Computed values

DFT (PBEsol) gives rhombohedral Cd5Se7Zn2 [R3m] (+1.5% biaxial strain parallel to (0001)) a hole effective mass (harmonic mean over directions) of 0.260 m₀, an energy difference ΔE with respect to the unstrained lattice of 2.943 meV/atom and a ⟨σ∥⟩ (tension positive) of 1.316 GPa. DFT (PBEsol) gives rhombohedral AsLu2Sb [R-3m] a volume per atom of 24.5 Å³/atom. DFT (PBEsol) gives CaPdAgSi2 [I-4m2] a volume per atom of 17.7 Å³/atom. DFT-LDA gives tetragonal Ca3In2O6 [I4/mmm] (at 12 GPa) a theoretical VBM–CBM gap of 1.24 eV. PET-OMat-S (machine-learned potential) predicts that cubic CaH3Rb [Pm-3m] (+2.4% biaxial strain parallel to (001)) has a volume per atom of 19.4 Å³/atom. When unstrained CaH3Rb (Pm-3m) is measured, the volume is 18.80 Å³/atom (diffraction). MS-B86bl predicts that rhombohedral Au2In2SbSn [R3m] has a density of states N(E) averaged over approximately EF ± 0.2 eV of 0.314 states/eV per atom. DFT (PBEsol) gives rhombohedral CsF6U [R-3] a bulk elastic modulus of 11 GPa. MACE-MPA-0 (machine-learned potential) gives tetragonal BiO6Pb2Ta [P4/mmm] (at 8 GPa) a volume per atom of 14.8 Å³/atom.